Heusler MnCo$_{2}$Si in Fm$\bar{3}$m, No. 225, (001) in-plane biaxial strain of -0.5% / DFT-HSE06 / volume 10.9 Å3/atom; vs expt.: unstrained MnCo2Si (Fm-3m): volume 11.09 Å³/atom (diffraction)